First-principles data

* Bi2 Se3 (Pnma): PBEsol lattice constant a 11.71 Å, lattice constant b 4.108 Å, lattice constant c 11.40 Å, density 7.932 g/cm³, mean distance to the nearest neighbour 2.800 Å, shortest distance between two atoms 2.749 Å [lab value: a = 11.83, b = 4.09, c = 11.62 Å (diffraction, on the paper's own axes); Bi2 Se3 (R-3m): density = 7.51 g/cm³ (298 K)]
* O2 Ti1 (Pnma), (010)-oriented surface, film thickness 5.7 Å: PBEsol (remark: doubtful: it includes the strain energy of another functional's geometry) surface energy 0.30 J/m² [lab value: O2 Ti1 (rutile, P42/mnm): mean surface energy = 2.2 J/m² (anhydrous surface)]